Compound & Symmetry & System & Method & Remark & Result & experiment \\
\hline
PtPdF8 & C2 & - & SCAN & - & computed bandgap energy 0.87 eV & - \\
manganese gallium nitride & Pm-3m, No. 221 & - & DFT (PBEsol) & - & magnetic moment 0.57 Bohr magnetons per atom & - \\
W$_{3}$MoS$_{8}$ & Imm2, No. 44 & -1.5% [100] uniaxial strain & PET-MAD-S 1.6+D3(BJ) (machine-learned potential) & - & total energy per atom referenced to zero strain 3.234 meV/atom; uniaxial stress (tension positive) -3.761 GPa & - \\
Zr$_{2}$S$_{3}$Se & - & sheet & DFT (r2SCAN) & - & ionization potential 7.01 eV & - \\
InGaS2 & - & sheet & TPSS & doubtful & ionization potential 6.23 eV & - \\
VRuO4 & Cmmm & +1% biaxial strain in the (001) plane & DFT (PBE) & - & lattice parameter along the a axis 6.645 Å; unit cell dimension b 6.741 Å; length of lattice vector c 2.771 Å; volumetric mass density 5.781 g/cm³; avg. NN distance r$_{NN}$ 1.931 Å; minimum first-shell distance around V 1.912 Å & - \\
Sr$_{4}$Al$_{2}$TaNbO$_{12}$ & I4/mmm, No. 139 & - & DFT-LDA & doubtful & reciprocal of the direction-averaged inverse hole effective mass 1.374 m₀ & - \\
Ag$_{2}$InSn & P3m1, No. 156 & (0001) biaxial strain, ε$_{∥}$ = +1.6%, ε$_{⊥}$ = 0 & DFT (PBEsol) & doubtful & N(E) within ~0.2 eV of E$_{F}$ 0.382 states/eV per atom; total energy per atom referenced to zero strain 5.030 meV/atom & - \\
stannite-type Cu$_{2}$HgSiTe$_{4}$ & - & - & DFT (r2SCAN) & - & melting temperature T$_{m}$ 784.4 K & melting point = 625 °C (tetragonal, congruent) \\
HfTiNbN$_{3}$ & P3m1, No. 156 & - & DFT-LDA & - & lattice parameter along the a axis 3.071 Å; length of lattice vector c 7.504 Å; volumetric mass density 9.787 g/cm³; avg. NN distance r$_{NN}$ 2.151 Å & - \\
CuMn2BiSe4 & Cm & +1% uniaxial strain along [010] & DFT (PBEsol) & - & largest Cu–ligand distance in the first coordination shell 2.431 Å; strain averaged over the two transverse directions -0.348 % & - \\
HfTi$_{2}$Nb$_{3}$N$_{6}$ & C2/m, No. 12 & -1% [001] uniaxial strain & DFT (r2SCAN) & - & N(E) within ~0.4 eV of E$_{F}$ 0.405 states/eV per atom & - \\
Sn3SiO8 & R-3 & +1.5% biaxial strain in the (10-10) plane & DFT (PBE) & - & V/N 10.6 Å³/atom & - \\
InGa$_{2}$As$_{2}$Sb & Imm2, No. 44 & - & DFT (r2SCAN) & doubtful & elastic-constant Debye temperature T$_{D}$ 278.7 K & - \\
WS2 & - & sheet, +0.5% biaxial strain in its plane & DFT (PBE) & - & total energy per atom referenced to zero strain 0.848 meV/atom; mean normal membrane stress (tension positive) 0.862 N/m & - \\
Ga$_{4}$AsSb$_{3}$ & P-43m, No. 215 & keeping the Ga$_{4}$PSb$_{3}$ lattice & DFT (PBEsol) & - & N(E) within ~0.2 eV of E$_{F}$ 0.019 states/eV per atom; Hill-averaged shear modulus G$_{H}$ 33.54 GPa; aggregate Young's modulus Y (VRH) 85.45 GPa; elastic stiffness constant C$_{11}$ 94.21 GPa; elastic stiffness constant C$_{12}$ 47.36 GPa; elastic stiffness constant C$_{44}$ 42.66 GPa & - \\
BiInS3 & R3c & - & DFT (PBEsol) & - & lattice parameter along the a axis 6.891 Å; length of lattice vector c 17.84 Å; volumetric mass density 5.703 g/cm³; avg. NN distance r$_{NN}$ 2.598 Å & - \\
Bi$_{4}$TeSe$_{3}$ & R-3m, No. 166 & biaxially strained by -1% in the (0001) plane & GFN1-xTB (tight binding) & - & total energy per atom referenced to zero strain 2.003 meV/atom; mean in-plane stress (negative in compression) -1.083 GPa & - \\
InAlAsSb & R3m & - & DFT-LDA & - & minimum optical phonon frequency ω$_{min}$ at the Γ point (imaginary modes negative) 46.50 cm-1 & - \\
ZrPtSe$_{4}$ & P2/m, No. 10 & under +3.38% shear between [001] and [010] & PBE+D3(BJ) & - & total energy per atom referenced to zero strain 2.242 meV/atom; shear stress τ 0.969 GPa & - \\
GeSSe & - & sheet & r2SCAN+rVV10 & doubtful & ionization potential 5.99 eV & - \\
hcp Au & P63/mmc & -0.8% biaxial strain in the (11-20) plane & EAM (force field) & - & V/N 16.7 Å³/atom & unstrained Au (P63/mmc): volume = 17.77 Å³/atom (diffraction) \\
β-MnO2 & P42/mnm & - & DFT (r2SCAN) & - & maximum local spin moment 2.680 Bohr magnetons & ordered moment = 2.34 μB (for Mn) \\
CuAl3 & P-3m1 & - & DFT (PBEsol) & - & elastic stiffness constant C$_{13}$ 75.17 GPa; elastic stiffness constant C$_{33}$ 151.6 GPa; elastic stiffness constant C$_{44}$ 41.43 GPa; Poisson's ratio (Hill) 0.330; longitudinal sound velocity v$_{l}$ (polycrystalline) 5.987 km/s; polycrystalline transverse sound velocity 3.014 km/s & - \\
SbReVO$_{6}$ & P2$_{1}$, No. 4 & - & DFT (r2SCAN) & - & magnetic moment 0.30 Bohr magnetons per atom & - \\
ZrTiMn & Imma, No. 74 & - & SevenNet-0 (machine-learned potential) & doubtful: it relaxed to a cell whose proportions differ from the given one's by over 8% & Hill-averaged shear modulus G$_{H}$ 23.06 GPa; aggregate Young's modulus Y (VRH) 65.81 GPa & - \\
K$_{2}$ClI & Amm2, No. 38 & - & rev-vdW-DF2 & - & computed minimum direct energy gap 3.843 eV & - \\
VTaNbC$_{3}$ & C2/m, No. 12 & C2/m-ordered, unlike-pair fraction 67% & PET-OMat-S (machine-learned potential) & - & B$_{0}$ 290 GPa & - \\
LiLaBi$_{2}$ & P4/nmm, No. 129 & +0.75% [110] uniaxial strain & DFT (PBE) & - & V/N 28.7 Å³/atom & - \\
Ag$_{3}$Cu$_{3}$Sn$_{2}$ & Pm, No. 6 & - & SevenNet-0 (machine-learned potential) & doubtful: it relaxed to a cell whose proportions differ from the given one's by over 8% & V/N 17.1 Å³/atom & - \\
ZrNb$_{3}$C$_{4}$ & R-3m, No. 166 & biaxially strained by -1.5% in the (0001) plane & PET-OMAD-S (machine-learned potential) & - & total energy per atom referenced to zero strain 6.891 meV/atom; mean in-plane stress (negative in compression) -6.555 GPa & - \\
Hf$_{2}$ZrS$_{6}$ & C2/m, No. 12 & biaxially strained by +1% in the (001) plane & DFT (PBEsol) & doubtful & conduction-band effective mass 0.61 m₀ & - \\